Calculated properties

| crystal | symmetry | case | theory | result | measured |
|---|---|---|---|---|---|
| galena (lead sulphide) | - | - | GGA-PBEsol | volume 26 Å³ per atom | volume = 26.06 Å³/atom (250 K, diffraction) |
| GaPd | Pm-3m, #221 | - | TM | calculated band gap 0.0 eV | - |
| Ag4Mg6SrBa | Pmmm, #47 | 1/1 SL | GGA-PBEsol | volume 24 Å³ per atom | - |
| Ga2ZnIr4Fe | P4/mmm, #123 | - | LDA | bulk modulus 269 GPa | - |